formula & symmetry & system & experimental value & functional & remark & result \\
\hline
Hf3Se4STe & - & sheet & - & LDA & - & calculated energy band gap 0.48 eV \\
Ga2SeS & C2/m & sheet, 1 layer & - & r2SCAN+D3(BJ) & - & ionization potential 6.19 eV \\
δ-SnAu (10$\bar{1}$0) & P6$_{3}$/mmc, No. 194 & film thickness 15.0 Å & - & r2SCAN & - & vacuum work function 4.32 eV \\
orthorhombic In$_{3}$Sc$_{2}$Y$_{2}$N$_{7}$ & Imm2, No. 44 & - & - & r2SCAN+rVV10 & - & calculated maximum gap around the Fermi energy 1.594 eV; calculated energy gap between occupied and unoccupied states 1.594 eV \\
rutile titania (100) & P4$_{2}$/mnm, No. 136 & film thickness 11.5 Å & TiO2 (rutile, P42/mnm): electron affinity 4 eV (single crystal, vacuum-reduced n-type, derived using Au work function 4.9 eV, Au Schottky barrier height) & optB86b-vdW & - & CBM depth below vacuum 5.72 eV \\
NiHfSi & - & (110) thin film, around 10 Å in thickness, indices relative to the ordered structure's axes, outermost Hf exchanged for Pd & - & PBEsol & - & vacuum work function 4.66 eV \\
orthorhombic ZnCd$_{2}$STe$_{2}$ & Imm2, No. 44 & - & - & r2SCAN & - & atomic volume 29.4 Å3/atom \\
half-Heusler lithium zinc arsenide & - & - & - & r2SCAN & - & VRH shear modulus G 46.97 GPa; polycrystalline Young's modulus (Hill) 112.2 GPa; second-order elastic constant C$_{11}$ 115.3 GPa; second-order elastic constant C$_{12}$ 34.02 GPa; second-order elastic constant C$_{44}$ 51.73 GPa; Hill-averaged Poisson ratio 0.194 \\
hexagonal indium monotelluride & P6$_{3}$/mmc, No. 194 & two-dimensional crystal, 2 layers thick & - & PET-MAD-S 1.6+D3(BJ) (machine-learned potential) & - & cleavage energy 0.30 J m⁻² \\
Hg3S2Te & P3m1 & - & - & PBE+D3(BJ) & doubtful: it includes the strain energy of another functional's geometry & ΔE$_{f}$ -0.12 eV/atom \\
monoclinic Ta$_{2}$S$_{5}$ & C2/m, No. 12 & - & - & LDA & doubtful: it includes the strain energy of another functional's geometry & ΔE$_{f}$ -1.03 eV/atom \\
rhombohedral Zr$_{3}$CN & R3c, No. 161 & neutral missing carbon atom (V$_\text{C}$), 30 atoms/cell & - & r2SCAN & - & average nearest-neighbor outward relaxation at the defect site 0.054 Å; maximum atomic displacement in the host lattice 0.092 Å \\
orthorhombic Mo$_{2}$WTa$_{3}$ & Amm2, No. 38 & neutral antisite tantalum on the molybdenum sublattice (Ta$_\text{Mo}$) (8-fold site), 24 atoms/cell & - & r2SCAN & - & average nearest-neighbor outward relaxation at the defect site 0.032 Å; maximum atomic displacement in the host lattice 0.049 Å \\
BN & Fmm2 & sheet, 5 layers & - & LDA & doubtful & CBM effective mass 0.53 m_e \\
marcasite iron ditelluride (001) & Pnnm, No. 58 & film thickness 9.7 Å & - & PBEsol & doubtful & DOS near E$_{F}$ (about ±0.2 eV) 0.929 states/eV per atom \\
rhombohedral indium monosulfide & R3m, No. 160 & two-dimensional crystal, 1L & - & LDA & - & ionization potential 6.44 eV \\
hexagonal FeCo (11$\bar{2}$0) & P$\bar{6}$m2, No. 187 & film thickness 8.6 Å & bulk FeCo (phase not stated): band gap 0 eV (metallic, no gap) & r2SCAN & doubtful & calculated energy band gap 0.00 eV \\
monoclinic Al$_{3}$Ga$_{2}$YN$_{6}$ & Cm, No. 8 & neutral missing aluminum atom (V$_\text{Al}$) (site 3 of 3), 36 atoms/cell & - & LDA & - & total magnetization of the cell 3 μB; highest spin magnetic moment among all atomic sites 0.468 μB \\
tetragonal ordered Cd$_{0.2}$Zn$_{0.8}$Se (100) & I$\bar{4}$m2, No. 119 & film thickness 6.0 Å & - & LDA & - & ionization potential 5.69 eV \\
cubic ordered Mg$_{2}$Sn$_{0.5}$Si$_{0.5}$O$_{4}$ & F$\bar{4}$3m, No. 216 & neutral antisite tin on the magnesium sublattice (Sn$_\text{Mg}$), 28 atoms/cell & - & B3LYP & doubtful & calculated maximum gap around the Fermi energy 2.248 eV \\
2H-gallium(III) phosphide & - & - & GaP (P63mc): band gap 2.19 eV (nanostructure, film, 10 K, photoluminescence excitation) & HSE06@PBE & - & calculated energy band gap 2.02 eV \\
trigonal In$_{3}$PSb$_{2}$ & P3m1, No. 156 & lead dopant on an indium site (Pb$_\text{In}$) (next to 4 Sb), 1 out of 12 & - & r2SCAN & - & cell parameter a 4.503 Å; unit-cell parameter c 11.10 Å; average bond length at the dopant site (4 nearest neighbors) 2.925 Å; change in average atomic volume 1.684 % \\
rhombohedral BiAgAsI (11$\bar{2}$0) & R3m, No. 160 & film thickness 12.5 Å & - & HSE06+D3(BJ) & doubtful: the cells may differ in a second way, such as a distortion that only some of them made, so their differences needn't come from the stated change & calculated lowest direct bandgap 1.461 eV \\
orthorhombic ordered K$_{0.5}$Na$_{0.5}$MnFeAs$_{2}$ & Cmm2, No. 35 & - & - & PBEsol & - & net magnetic moment μ 0.56 μB per atom \\